C36 NbZn2: theory against experiment

Volume: experiment: 15.02 Å³/atom (diffraction) | calculated: DFT-r2SCAN 14.74 Å³/atom